[PBE+D3(BJ)] TaMo3S5Te3 in Pm, neutral Ta-on-Te antisite (site 1 of 3), 24-atom cell: mean outward NN displacement Δr around the defect = -0.121 Å, max. displacement of host atoms = 0.285 Å
[PBE+D3(BJ)] Pt2VSe6 in C2/m, freestanding sheet, 1-layer-thick film (remark: doubtful: the cell's symmetry or starting geometry may have kept it from a lower structure): magnetization M = 0.12 Bohr magnetons per atom
[optB88-vdW] ferroelectric LiTaO3 in R3c, Zn substituting for Li, 1 in 8 (remark: doubtful: it includes the strain energy of another functional's geometry): energy of substitution = 3.23 eV
[hybrid DFT (HSE06)] Sb2SeTe2, Br on the Se site in a sheet, 25% Br-doped, at an in-plane biaxial strain of +0.75% (remark: doubtful): total spin moment m_s of the cell = 0.499 μB, largest on-site spin moment = 0.036 μB
[DFT (PBE)] wurtzite InAs: cell length a = 4.356 Å, c-axis lattice parameter = 7.158 Å, crystal density = 5.357 g cm⁻³, average nearest-neighbor distance = 2.671 Å, closest atom–atom distance = 2.671 Å; vs experiment: a = 4.274 Å (wurtzite); InAs (zincblende, F-43m): density = 5.7 g/cm³ (298 K)
[DFT (PBEsol)] LiKSe in P4/nmm: cell length a = 4.454 Å, c-axis lattice parameter = 7.184 Å; vs experiment: a = 4.517, c = 7.241 Å (diffraction)
[MACE-MPA-0 (machine-learned potential)] TiSi2 in Immm: V/N = 13.8 A^3/atom; vs experiment: TiSi2 (Fddd): volume = 14.14 Å³/atom (diffraction)
[revPBE] CoLuTeSe(11-20) in P3m1, 5.6 Å thick layer: work function = 3.32 eV